First-principles data

We ran DFT (r2SCAN) on cubic Sc4Hf3Os9 in Pm-3m, no. 221 and found that its formation energy is -0.5 eV per atom. When NaCl-type copper hydride is calculated with r2SCAN+rVV10, the magnetic moment is 0.0 μB per atom. When brucite-type manganese(II) hydroxide is calculated with r2SCAN+rVV10, the calculated least direct gap is 1.74 eV. When CaBe2AsP in P2/m is calculated with DFT (r2SCAN), the formation energy is -0.8 eV per atom. We ran r2SCAN+rVV10 on triclinic (H3O)Br·H2O in P-1, no. 2 and found that its density is 2.29 g/cm³. As measured, HBr(H2O)2 (solid, P21/c) has a density of 2.11 g/cm³ (258 K). When monoclinic FeTi2VO7 in Cc, no. 9 is calculated with r2SCAN+U, the density is 4.34 g/cm³ and the energy above competing phases is 169 meV/atom. When tetragonal PtHfTe in P4/nmm, no. 129 is calculated with DFT (r2SCAN), the bulk modulus is 113 GPa. We ran DFT (r2SCAN) on triclinic CsTl2CrTe3 in P1, no. 1 (remark: the magnetic order is undecided) and found that its magnetic moment is 0.4 μB per atom. When triclinic nitrochlorobenzene (C6H4O2NCl) in P1, no. 1 is calculated with r2SCAN+D4, the formation energy is -0.3 eV per atom. When orthorhombic TlBi3O4I2 in Amm2, no. 38 is calculated with r2SCAN+rVV10, the volume is 23 Å³ per atom. When monoclinic Be2(BH4)F3 in P2_1/c, no. 14 is calculated with r2SCAN+rVV10, the step in the vacuum level across a free layer is 0.00 eV. When tetragonal Cu5ZnO8 in I-4m2, no. 119 is calculated with DFT (r2SCAN), the largest atomic moment is 0.96 μB, the magnetisation is 0.00 T and the lead of parallel spins over the best other order is -30.6 meV per magnetic atom. We ran DFT (r2SCAN) on Th7Os3 in P63mc and found that its volume is 28 Å³ per atom. When orthorhombic K2Ni3Te4 in Fmmm, no. 69 is calculated with DFT-PBE, the magnetic moment is 0.0 μB per atom. We ran DFT (r2SCAN) on cubic Cs2TlBiI6 in Fm-3m, no. 225 and found that its volume is 52 Å³ per atom. We ran r2SCANh on cubic LiBa2Rh in Fm-3m, no. 225 and found that its density is 5.30 g/cm³. When trigonal lithium hexafluorogermanate (Li2GeF6) in P321, no. 150 is calculated with DFT (r2SCAN), the formation energy is -3.0 eV per atom. We ran DFT (r2SCAN) on tetragonal Na6Pt3H10 in I4/mmm, no. 139 and found that its magnetic moment is 0.0 μB per atom. When orthorhombic ScSn2F7 in Cmcm, no. 63 is calculated with r2SCAN+rVV10, the formation energy is -3.1 eV per atom. When rhombohedral La4MgO4Te3 in R-3m, no. 166 is calculated with hybrid DFT (HSE06), the calculated least direct gap is 2.06 eV. We ran hybrid DFT (HSE06) on monoclinic mercury(I) oxide (Hg2O) in C2/c, no. 15 and found that its calculated least direct gap is 1.75 eV. When orthorhombic LiCoMnO4 in Imma, no. 74 is calculated with r2SCAN+U, the volume is 9 Å³ per atom. When orthorhombic lithium metagermanate (Li2GeO3) in Cmc2_1, no. 36 is calculated with hybrid DFT (HSE06), the magnetic moment is 0.0 μB per atom. When hexagonal NaSnP in P6_3mc, no. 186 is calculated with optB86b-vdW, the magnetic moment is 0.0 μB per atom. We ran DFT-PBE on tetragonal KNa2BN2 in I4/mmm, no. 139 and found that its density is 2.19 g/cm³, its energy above competing phases is -19 meV/atom and its cohesive energy is 3.81 eV/atom. We ran r2SCAN+U+rVV10 on orthorhombic MnCrBr4 in P2_12_12, no. 18 and found that its spin polarisation of a current along its best direction is 0.0 %, its largest altermagnetic splitting is 0.00 eV, its mean altermagnetic splitting is 0.000 eV and its lead of the best altermagnetic order over the best other is -11.2 meV per magnetic atom. When cubic europium sulfide (EuS) in Pm-3m, no. 221 is calculated with DFT (r2SCAN), the volume is 23 Å³ per atom. Measurements on EuS (Fm-3m) find a volume of 26.58 Å³/atom (diffraction). We ran r2SCAN+rVV10 on K2PdBr4 in P4/mmm and found that its magnetic moment is 0.0 μB per atom. We ran hybrid DFT (HSE06) on monoclinic iron(II) oxide (FeO) in C2/c, no. 15 and found that its magnetic moment is 0.0 μB per atom. When monoclinic Ni5F12 in P2/m, no. 10 is calculated with r2SCAN+U, the density is 4.47 g/cm³. When orthorhombic ordered K0.5Na0.5CuO2 in Cmcm, no. 63 is calculated with r2SCAN+rVV10, the shear modulus is 30 GPa and the Young's modulus is 78 GPa. When tetragonal CsFeGeO4 in I-4, no. 82 is calculated with DFT (r2SCAN), the volume is 20 Å³ per atom.